DFT results

Task: estimate the HISS result for C16H8Br2N2O2 (P21/c, No. 14).
Answer: theoretical bandgap 1.89 eV
Measurements on C16H8Br2N2O2 (P21/c) find an optical gap of 1.7 eV (film, UV-vis absorption edge).